ordered Cd0.5Hg0.5S (space group P21/m, monoclinic); r²SCAN+rVV10; computed energy band gap 0.91 eV
Cu2SO4 (space group P2/c, monoclinic); HSEsol; computed energy band gap 2.42 eV
RbCuWO4 (space group I-4, tetragonal), -1.5% (001) biaxial strain; HSE06; computed energy band gap 3.18 eV
Ba2SrTi3O9 (space group Amm2, orthorhombic), -3% (010) biaxial strain; LDA; computed energy band gap 1.94 eV
Zr4SnC2Sb (space group P-6m2, hexagonal); HSE06; computed energy band gap 0.00 eV
C8H10N2O6 (space group P1, triclinic); MS-B86bl; computed energy band gap 3.11 eV
Cs2CuH4 (space group I4/mmm); HSE06 (remark: doubtful); computed energy band gap 0.26 eV
LiLuO2 (space group I41/amd, tetragonal), under biaxial strain of +1.5% in the (110) plane, other dimensions fixed; HSE06; computed energy band gap 5.58 eV
RbMoBr6 (space group R-3m); HSEsol; computed energy band gap 0.96 eV
VZr4S6Se4 (space group P3m1, trigonal); PBEsol+DMFT; computed energy band gap 0.00 eV
kesterite Cu2ZnGeS4 (space group I-4, tetragonal), -3% [110] uniaxial strain, lateral dimensions fixed; HSE06; computed energy band gap 2.06 eV; vs experimental value: unstrained Cu2ZnGeS4 (I-4): band gap = 2.25 eV (single crystal, spectroscopic ellipsometry at room temperature)
Rb2GeBr2I2 (space group I4/mmm, tetragonal); vdW-DF3-opt2; computed energy band gap 1.13 eV
SnP2 (space group Pa-3); HSEsol; computed energy band gap 0.00 eV
Ru2B3 (space group P63/mmc, hexagonal); HISS; computed energy band gap 0.00 eV
Rb4CuAu3O8 (space group Cm, monoclinic), 0.5 GPa; HSE06 (remark: doubtful: two programs disagree under PBEsol); computed energy band gap 2.45 eV
C10H6Te2 (space group P-1, triclinic); HSE06+D3; computed energy band gap 2.80 eV